crystal & symmetry & system & theory & remark & result & lab value \\
\hline
W$_3$Ag(010) & #65 & film 4.4 angstroms in thickness & PBE & - & D(E) averaged from about 0.2 eV below to about 0.2 eV above E$_F$ 1.040 states/eV per atom & - \\
La2CCl & R-3m & - & PBEsol & - & D(E) averaged from about 0.2 eV below to about 0.2 eV above E$_F$ 0.387 states/eV per atom; ⟨v$_F$⟩ 4.990 10⁵ m/s & - \\
TiVO$_4$(010) & #65 & film 9.8 angstroms in thickness & LDA & - & D(E) averaged from about 0.2 eV below to about 0.2 eV above E$_F$ 0.373 states/eV per atom; spin polarization near the Fermi level 95.73 %; largest local spin magnetic moment μ$_{spin}$ 1.275 μ_B & - \\
PdNiGeSi & Pmm2 & - & PBE & - & D(E) averaged from about 0.2 eV below to about 0.2 eV above E$_F$ 0.298 states/eV per atom; ⟨v$_F$⟩ 6.248 10⁵ m/s & - \\
ZrTiSi$_4$(010) & #38 & film 3.6 angstroms in thickness & PBE & - & D(E) averaged from about 0.2 eV below to about 0.2 eV above E$_F$ 0.967 states/eV per atom & - \\
LaAu(010) & #63 & film 5.7 angstroms in thickness & vdW-DF & - & D(E) averaged from about 0.2 eV below to about 0.2 eV above E$_F$ 1.299 states/eV per atom & - \\
CuSn4 & - & (110) film, about 8 Å thick, with Al for the outermost Sn & PBE & doubtful & D(E) averaged from about 0.2 eV below to about 0.2 eV above E$_F$ 0.369 states/eV per atom & - \\
TlGaSeTe & R3m & - & LDA & - & D(E) averaged from about 0.2 eV below to about 0.2 eV above E$_F$ 0.127 states/eV per atom & - \\
hcp Pd & P63/mmc & (0001) surface, 11.4 Å film & PBEsol & - & D(E) averaged from about 0.2 eV below to about 0.2 eV above E$_F$ 2.315 states/eV per atom & - \\
LiAl$_3$ & - & (111) thin film, ~12 Å thick, outermost Al replaced by Ga & PBEsol & doubtful & D(E) averaged from about 0.2 eV below to about 0.2 eV above E$_F$ 0.358 states/eV per atom & - \\
HfWNi4 & C2/m & - & PBEsol & - & D(E) averaged from about 0.2 eV below to about 0.2 eV above E$_F$ 0.489 states/eV per atom & - \\
TiGeSi & #43 & - & r2SCAN & - & D(E) averaged from about 0.2 eV below to about 0.2 eV above E$_F$ 0.341 states/eV per atom & - \\
ScSb & - & (001) film, about 12 Å thick & PBE & - & D(E) averaged from about 0.2 eV below to about 0.2 eV above E$_F$ 0.181 states/eV per atom & - \\
B11 TiAg & P4/nmm & - & LDA & doubtful & D(E) averaged from about 0.2 eV below to about 0.2 eV above E$_F$ 0.512 states/eV per atom; ⟨v$_F$⟩ 3.510 10⁵ m/s & - \\
MnCoPdNi(110) & #25 & film 4.2 angstroms in thickness & PBEsol & - & D(E) averaged from about 0.2 eV below to about 0.2 eV above E$_F$ 1.114 states/eV per atom; spin polarization near the Fermi level -62.92 %; largest local spin magnetic moment μ$_{spin}$ 3.703 μ_B & - \\
WZrSi2 & - & (010) film, about 10 Å thick (on the ordered crystal's own axes) & r2SCAN & - & D(E) averaged from about 0.2 eV below to about 0.2 eV above E$_F$ 0.616 states/eV per atom & - \\
SrAuSi3 & I4mm & (100) surface, 6.6 Å film & r2SCAN & - & D(E) averaged from about 0.2 eV below to about 0.2 eV above E$_F$ 0.451 states/eV per atom & - \\
Pt(111) & #225 & film 9.2 angstroms in thickness & PBE & - & D(E) averaged from about 0.2 eV below to about 0.2 eV above E$_F$ 1.927 states/eV per atom & - \\
K$_2$RhF$_6$(10$\bar{1}$0) & #164 & film 4.9 angstroms in thickness & PBEsol & - & D(E) averaged from about 0.2 eV below to about 0.2 eV above E$_F$ 0.798 states/eV per atom; spin polarization near the Fermi level -97.75 %; largest local spin magnetic moment μ$_{spin}$ 0.527 μ_B & - \\
LaFeSi(100) & #129 & film 4.0 angstroms in thickness & revPBE & doubtful & D(E) averaged from about 0.2 eV below to about 0.2 eV above E$_F$ 1.373 states/eV per atom & - \\
WP & - & (11$\bar{2}$0) thin film, ~10 Å thick, outermost P replaced by N & PBEsol & - & D(E) averaged from about 0.2 eV below to about 0.2 eV above E$_F$ 0.780 states/eV per atom & - \\
Ni2GeSi & Pmc21 & (010) surface, 16.9 Å film & BLYP & - & D(E) averaged from about 0.2 eV below to about 0.2 eV above E$_F$ 0.420 states/eV per atom & - \\
Ruddlesden-Popper Ba$_2$RuO$_4$(001) & - & film 13.6 angstroms in thickness & PBE & - & D(E) averaged from about 0.2 eV below to about 0.2 eV above E$_F$ 0.491 states/eV per atom; spin polarization near the Fermi level -24.03 %; largest local spin magnetic moment μ$_{spin}$ 0.914 μ_B & - \\
NaIn$_2$(10$\bar{1}$1) & #191 & film 11.1 angstroms in thickness & PBE & - & D(E) averaged from about 0.2 eV below to about 0.2 eV above E$_F$ 0.475 states/eV per atom & - \\
hcp Cu & #194 & - & LDA (VWN) & - & D(E) averaged from about 0.2 eV below to about 0.2 eV above E$_F$ 0.334 states/eV per atom; ⟨v$_F$⟩ 9.557 10⁵ m/s & - \\
rock-salt ScS(110) & #225 & film 3.6 angstroms in thickness & LDA & - & D(E) averaged from about 0.2 eV below to about 0.2 eV above E$_F$ 1.056 states/eV per atom & - \\
HfPtSe2Te2 & Pm & sheet, 1 layer & PBE+D3(BJ) & - & D(E) averaged from about 0.2 eV below to about 0.2 eV above E$_F$ 0.253 states/eV per atom & - \\
RhCo$_2$ & - & (001) thin film, thickness ≈ 12 Å, indexed as {110} in the underlying cubic cell, Pt substituted for the outermost Co & WC & - & D(E) averaged from about 0.2 eV below to about 0.2 eV above E$_F$ 1.474 states/eV per atom; spin polarization near the Fermi level -11.94 %; largest local spin magnetic moment μ$_{spin}$ 1.767 μ_B & - \\
ThGe2 & Cmmm & (100) surface, 6.0 Å film & r2SCAN+D3(BJ)-ATM & - & D(E) averaged from about 0.2 eV below to about 0.2 eV above E$_F$ 0.855 states/eV per atom & - \\
C49 TiSi$_2$(001) & - & film 8.9 angstroms in thickness & PBE & - & D(E) averaged from about 0.2 eV below to about 0.2 eV above E$_F$ 0.368 states/eV per atom & - \\
VMoNi$_4$ & #12 & - & r2SCAN & - & D(E) averaged from about 0.2 eV below to about 0.2 eV above E$_F$ 0.736 states/eV per atom & - \\
L10 NiPt & P4/mmm & - & PBE & - & D(E) averaged from about 0.2 eV below to about 0.2 eV above E$_F$ 1.446 states/eV per atom; spin polarization near the Fermi level -55.41 %; largest local spin magnetic moment μ$_{spin}$ 0.747 μ_B & Ni0.5Pt0.5 (alloy, Fm-3m): ordered moment 0.28 μB (for Ni, magnetic diffuse neutron scattering) \\